Simulation summary

Crystal, Symmetry, Case, Method, Remark, Result, lab value
rhombohedral Ru4Co, "R-3m, #166", -2.4% biaxial strain parallel to (0001), PBE, -, unit cell dimension a 2.610 Å; c-axis lattice parameter 32.72 Å; density 11.96 g cm⁻³; nearest-neighbor distance averaged over all atoms 2.601 Å; shortest Ru–X distance (X in the first shell) 2.595 Å; distance from ruthenium to the furthest atom in its first coordination sphere 2.689 Å, -
InGaAl4N6, Cm, -, PBE, -, me* 0.24 m_0, -
orthorhombic PbSi2Ge3, "C2221, #20", -, r2SCAN, doubtful: it includes the strain energy of another functional's geometry, relative energy vs. C222 ordering -19.97 meV per atom, -
CuSbBr4, -, sheet, PBEsol, -, IP 4.8 eV, -
cubic K2SiF6, Fm-3m, +1.6% uniaxial strain along [001], PBE, without LO-TO splitting, highest Γ-point phonon frequency 700 cm⁻¹, "unstrained K2SiF6 (cubic, Fm-3m): highest zone-centre phonon 722 cm⁻¹ (powder, infrared and INS)"
tetragonal Mn6Cu2CO, "P4/mmm, #123", -, PBEsol, -, DOS near EF (about ±0.2 eV) 0.680 states/eV per atom; spin polarisation near the Fermi level -12.26 %; maximum local spin moment 3.023 μ_B, -
monoclinic Hf2TiMoSi4, "Pm, #6", -, SevenNet-l3i5 (machine-learned potential), -, Hill shear modulus 73.21 GPa; Hill-averaged Young's modulus 192.8 GPa; Poisson's ratio (Voigt–Reuss–Hill average) 0.317; aggregate compressional wave velocity VP 5.828 km s⁻¹; polycrystalline transverse sound velocity 3.016 km s⁻¹; θD^el 400.5 K, -
Ba2TaRuO6, P4/mmm, "-3% uniaxial strain along [100], other dimensions held", r2SCAN, -, nearest-neighbor distance averaged over all atoms 2.130 Å; shortest Ta–X distance (X in the first shell) 1.962 Å; distance from tantalum to the furthest atom in its first coordination sphere 2.035 Å, -
trigonal LiCuIBr, "P3m1, #156", -, r2SCAN, -, ε(0) 6, -
GeSb2S4, -, 2D form, r2SCAN, -, calculated lowest direct band-gap energy E_dir 0.537 eV, -
cubic NaTlCl3, "Fm-3m, #225", -, MACE-MPA-0 (machine-learned potential), -, frequency of the lowest Γ-point optical mode (negative values denote imaginary frequencies) -111.6 cm⁻¹, -
ScCrInC, P-6m2, -, PET-OMat-S (machine-learned potential), -, formation energy from the elements -0.3 eV atom⁻¹, -
PdNiAuZn, F-43m, -, r2SCAN, -, ⟨vF⟩ 5.245 10⁵ m/s, -
LiNa2CuSe2, P-6m2, "+1% biaxial strain in the (0001) plane, other dimensions held", PBEsol0, -, calculated lowest direct band-gap energy E_dir 2.108 eV, -
InVP2Cl2, Pm, +1% biaxial strain in the (100) plane, rev-vdW-DF2, -, maximum local spin moment 1.761 μ_B; strain energy 0.581 meV per atom; mean biaxial stress (tension positive) 0.500 GPa, -
orthorhombic ordered Zr0.5Ti0.5Pb, "Pmma, #51", +3% strain applied along the [100] axis, PET-OMat-S (machine-learned potential), -, "strain energy 1.728 meV per atom; σ (uniaxial, tension positive) 0.761 GPa", -
cubic InF3, "Pm-3m, #221", -1.2% biaxial strain parallel to (001), WC, -, calculated lowest direct band-gap energy E_dir 4.422 eV, unstrained InF3 (R-3c): band gap 8.2 eV
monoclinic SnSi2O6, "C2, #5", -1% strain applied along the [001] axis, rev-vdW-DF2, -, calculated lowest direct band-gap energy E_dir 3.441 eV, -
bcc Ta, -, -, MS2, -, DOS near EF (about ±0.2 eV) 1.287 states/eV per atom; ⟨vF⟩ 6.220 10⁵ m/s, -
Zn2SSe, P3m1, -1.2% biaxial strain in the (0001) plane, PBEsol, -, unit cell dimension a 3.839 Å; c-axis lattice parameter 19.23 Å; density 4.906 g cm⁻³; nearest-neighbor distance averaged over all atoms 2.347 Å; shortest Zn–X distance (X in the first shell) 2.311 Å; distance from zinc to the furthest atom in its first coordination sphere 2.443 Å, -
rhombohedral PbSb2Te4, "R-3m, #166", +4.5% biaxial strain parallel to (0001), LDA, -, atomic volume 33 Å³/atom, -
B1 NaBr, -, "(001) biaxial strain, ε∥ = -3.6%, ε⊥ = 0", GW (G0W0@PBE), -, calculated lowest direct band-gap energy E_dir 6.963 eV, "unstrained NaBr (NaCl structure, Fm-3m): band gap 7.5 eV (approximate value)"
tetragonal ZrGeO4, "P-4m2, #115", -, PBE, -, density 5.732 g cm⁻³; nearest-neighbor distance averaged over all atoms 1.960 Å; unit cell dimension a 3.464 Å; c-axis lattice parameter 5.502 Å; average distance from the Zr site to its 4 nearest neighbors 1.989 Å, -
tetragonal Al3Ti2N3O4, "I-4m2, #119", -, PBEsol, -, formation energy from the elements -1.5 eV atom⁻¹, -